Computed values

crystal	symmetry	case	method	remark	result	expt.
Pb₃SeTe₂	#71	+2% (001) biaxial strain	BEEF-vdW	-	strain energy 6.106 meV/atom; average in-plane stress (σxx + σyy)/2 (tensile > 0) 1.379 GPa	-
ordered MgSi₀.₂₅Ge₀.₇₅N₂	#1	-	PET-MAD-S 1.6 (machine-learned potential)	-	formation energy from the elements -0.92 eV/atom	-
Mn4CP	I422	-	r2SCAN meta-GGA	-	formation energy from the elements 0.05 eV/atom	-
RhNiCu₂	#225	-	HSE06 hybrid DFT	doubtful: it includes the strain energy of another functional's geometry	formation energy from the elements 0.09 eV/atom	-
NbZr₃C₄	#47	-	DFT (PBEsol)	without LO-TO splitting	maximum zone-center phonon frequency (no LO-TO splitting) 654 cm⁻¹	-
In₂GaP₃	#156	-2.25% (0001) biaxial strain	r2SCAN meta-GGA	-	ε⊥ (normal to the (0001) plane) 1.218 %	-
CaGe₂Zn₂	#139	constrained to the CaCu₂Zn₂ lattice	DFT-LDA	-	N(E) within ~0.2 eV of EF 0.385 states/eV per atom	-
SiTe₂F₅	#12	-	HSE06+D3(BJ)	-	N(E) within ~0.2 eV of EF 0.135 states/eV per atom	-
Sr₂AgO₄	#139	-	HSE06 hybrid DFT	-	incompressibility 114 GPa	-
MgLuPt₂Al₂	#164	-	r²SCAN+rVV10	-	N(E) within ~0.2 eV of EF 0.407 states/eV per atom	-
Al₂BiAsTe₄	#10	-	DFT (PBEsol)	without LO-TO splitting	maximum zone-center phonon frequency (no LO-TO splitting) 236 cm⁻¹	-
SnZn₃Te₄	#215	-	DFT (PBEsol)	-	lowest optical-branch frequency at the BZ center (negative for an imaginary mode) 27.13 cm⁻¹	-
SiF₄	#217	-	HSE06+D3	-	lowest optical-branch frequency at the BZ center (negative for an imaginary mode) 108.3 cm⁻¹	-
ordered In₀.₇₅Al₀.₂₅Bi	#6	-	r²SCAN+SOC	-	cell volume per atom 37.1 A^3/atom	-
TiAg₃	#194	+2% (0001) biaxial strain, out-of-plane dimension fixed	optB88-vdW	-	N(E) within ~0.2 eV of EF 1.024 states/eV per atom; spin polarisation in the vicinity of the Fermi level 27.99 %; largest single-site spin moment (m_max) 0.837 μ_B	-
ordered WS₁.₂₅Se₀.₇₅	#156	external pressure of 1 GPa	GFN1-xTB (tight binding)	-	lowest optical-branch frequency at the BZ center (negative for an imaginary mode) 17.68 cm⁻¹	-
In2B3P4As	R3m	-	vdW-DF-C09	-	theoretical Eg 0.00 eV	-
Y3SbAsSe	C2	-	HSE12s	-	cell volume per atom 26.0 A^3/atom	-
Ta₅VPd₄	#65	-	r²SCAN+SOC	-	cell volume per atom 16.2 A^3/atom	-
TaTe	#187	-	r2SCAN meta-GGA	-	a 3.663 angstrom; unit-cell edge length c 3.683 angstrom; ρ 11.97 g/cm3; average nearest-neighbor distance ⟨dNN⟩ 2.804 angstrom; mean bond length at the Ta site for 6-fold coordination 2.804 angstrom	-
PbSiGe6	I-4	-	r2SCAN meta-GGA	-	N(E) within ~0.2 eV of EF 0.010 states/eV per atom	-
Mg2BeHgZn2TeS5	P1	-	PET-OMAD-S (machine-learned potential)	-	incompressibility 62 GPa	-
ordered Ga₀.₅Al₀.₅BP₂	#38	-1% (001) biaxial strain	r2SCAN meta-GGA	without LO-TO splitting	maximum zone-center phonon frequency (no LO-TO splitting) 686 cm⁻¹	-
Sc₆Sn₂O	#225	-	SevenNet-0 (machine-learned potential)	without LO-TO splitting	maximum zone-center phonon frequency (no LO-TO splitting) 224 cm⁻¹	-
spinel Ni₂GeO₄	-	external pressure of 16 GPa	r²SCAN+rVV10	-	magnetic moment 0.57 μ_B/atom	-
PdIn₂	#140	-	DFT (PBEsol)	doubtful	N(E) within ~0.2 eV of EF 0.367 states/eV per atom	-
P	R-3m	at 6 GPa	rVV10	-	theoretical Eg 0.58 eV	P (A17, Cmce) at ambient pressure: band gap = 0.3 eV
3R-TaSe₂	-	external pressure of 4 GPa	HSE06+D3(BJ)	-	theoretical Eg 0.00 eV	TaSe2 (R3m) at ambient pressure: band gap = 0 eV (a metal, no gap)
SnO2	Pmn21	-	DFT (PBEsol)	-	formation energy from the elements -1.60 eV/atom	SnO2 (cassiterite, P42/mnm): formation enthalpy = -577.63 kJ/mol (298 K)
ordered Hf₀.₅Zr₁.₅CN	#65	-	AM05	-	cell volume per atom 12.1 A^3/atom	-
BeCuAgGeS4	I-4	-	DFT-LDA	-	formation energy from the elements -0.53 eV/atom	-
Ta₃Sn	#223	-	optB88-vdW	-	cell volume per atom 18.9 A^3/atom	volume = 18.36 Å³/atom (diffraction)